First-principles data

SrPd4Si4, (100) film, about 8 Å thick (on the ordered crystal's own axes) by DFT (PBEsol) => electronic density of states near the Fermi level (within about 0.2 eV) 0.292 states/eV per atom
TiVRu (I4mm), Nb substituting for Ti, 1 in 9 by PET-OMAD-S (machine-learned potential) => substitution energy E_sub 0.62 eV
Cs2SCl4Br2 (I4/mmm), (101) surface, 11.9 Å thick layer by WC => CBM depth below vacuum 3.84 eV
rhombohedral Al4C3, fluorine-on-carbon substitution (F_C) (6-fold site), 1 out of 21 by r2SCAN meta-GGA (remark: doubtful: a label or description may not fit the structure that was computed) => mean distance between the dopant and its 6 nearest neighbours 2.358 Å
Al2InBAs4 (R3m), (11-20) surface, 7.9 Å thick layer by HSE06 hybrid DFT => valence band maximum below the vacuum level 5.35 eV
Pb2PdCl6 (P21/c) by evGW0@r²SCAN => theoretical largest energy gap near the Fermi level 3.706 eV, theoretical energy separation between the highest filled and lowest empty states 3.706 eV
In5Ti2, (100) slab, ~10 Å thick, outermost In replaced by Ga by DFT (PBEsol) => mean NN distance 2.814 Å, separation of the outermost nuclei along the surface normal 8.621 Å, distance from a substituted site to the nearest host atom in the film 2.657 Å
Ca2Ni4PAs3 (P-4m2) by r2SCAN meta-GGA => electronic density of states near the Fermi level (within about 0.4 eV) 0.571 states/eV per atom
Zn2CuTa (P4mm) by PET-OMat-S (machine-learned potential) (remark: without LO-TO splitting) => highest phonon wavenumber at q = 0 (without LO–TO splitting) 203 cm⁻¹
AlCu2Zr5 (I4/mmm) by PET-MAD-S 1.6 (machine-learned potential) => volume 19.0 A^3/atom
In5NiRh4 (P4/mmm), (110) surface, 4.4 Å thick layer by r²SCAN+rVV10 => γ_surf 1.56 J m-2
TaZrSrBaO6 (F-43m) by MACE-MPA-0 (machine-learned potential) (remark: doubtful: the cell and its end members may not have kept one structure) => mixing enthalpy with respect to Fm-3m Ba2ZrTaO6 and Fm-3m Sr2ZrTaO6 3.451 meV/atom
In3AgP2Te2 (P-4m2), germanium-on-phosphorus substitution (Ge_P), 1 out of 8 by HSE06 hybrid DFT => theoretical largest energy gap near the Fermi level 0.627 eV, theoretical energy separation between the highest filled and lowest empty states 0.000 eV
CuNi4Zr (F-43m) by HSE12 => electronic density of states near the Fermi level (within about 0.4 eV) 0.353 states/eV per atom
SnAs (P63/mmc) by HISS => theoretical bandgap 0.00 eV
LaPdGa2Al4 (P4/mmm), neutral Ga-on-Al antisite, 32-atom cell by DFT (PBEsol) => electronic density of states near the Fermi level (within about 0.4 eV) 0.242 states/eV per atom
Mn3B4 (Immm) by r2SCAN meta-GGA (remark: doubtful) => volume 8.1 A^3/atom; vs measured: volume 8.24 Å³/atom (diffraction)
ordered AlP0.25As0.5Sb0.25 (I-42m) by SG4 => volume 23.5 A^3/atom
Co3Ga2Ge2 (Immm), (100) surface, 7.8 Å film by r2SCAN meta-GGA => WF 4.76 eV
TiSn2S2Se4 (C2/m), sheet, 1 layer by DFT-LDA => WF 5.87 eV
Cu4Pt (I4/mmm), (110) surface, 7.7 Å thick layer by SG4 (remark: doubtful: it includes the strain energy of another functional's geometry) => γ_surf 1.94 J m-2
AgBrCl, 2D sheet by HSE06 hybrid DFT (remark: doubtful) => WF 6.67 eV
half-Heusler IrHfAs by PET-OMat-S+D3(BJ) (machine-learned potential) => volume 18.7 A^3/atom
Ga2Ag3Au8 (Cmmm), neutral gallium-on-gold antisite (Ga_Au) (9-fold site), supercell size: 26 atoms by r2SCAN meta-GGA => electronic density of states near the Fermi level (within about 0.4 eV) 0.315 states/eV per atom
Ti6RuFe (I4/mmm), (100) surface, 8.5 Å film by DFT (PBEsol) => γ_surf 2.06 J m-2
Sn7In2 (P-31m), (0001) surface, 8.6 Å thick layer by DFT (PBEsol) => electronic density of states near the Fermi level (within about 0.2 eV) 0.493 states/eV per atom
NiAs-type MgSe, (10-10) surface, 10.0 Å thick layer by r2SCAN meta-GGA => CBM depth below vacuum 3.63 eV
HfCrSi (Pnma) by MS1 => electronic density of states near the Fermi level (within about 0.4 eV) 0.468 states/eV per atom
hexagonal C40 TiSi2, cadmium-on-silicon substitution (Cd_Si), x_Cd = 16.7% by DFT (PBEsol) => electronic density of states near the Fermi level (within about 0.4 eV) 0.658 states/eV per atom
FeAsO4 (C2), neutral arsenic interstitial (As_i), supercell size: 24 atoms by HLE17 => total spin moment ms of the cell 1 μ_B, maximum site-projected spin moment 3.931 μ_B
Ni3Ti2 (Cmcm) by r2SCAN meta-GGA => theoretical bandgap 0.00 eV
Al4CuRu3 (Pmmm), zinc-on-aluminum substitution (Zn_Al) (next to 6 Al and 8 Ru), 1 out of 16 by r2SCAN meta-GGA => unit cell dimension a 3.064 Å, lattice constant b 4.129 Å, c 8.335 Å, mean distance between the dopant and its 14 nearest neighbours 2.767 Å, relative change in volume per atom 0.173 %